DFT results

HSE06+D3(BJ) run on epsilon-GaSe, Ir_Se (site 2 of 2), x_Ir = 6.25% finished: computed largest eigenvalue gap in the neighborhood of the Fermi level = 1.161 eV, computed E_LUMO − E_HOMO = 0.000 eV; vs experiment: undoped GaSe (P-6m2): band gap = 1.99 eV (micro-photoluminescence peak at room temperature)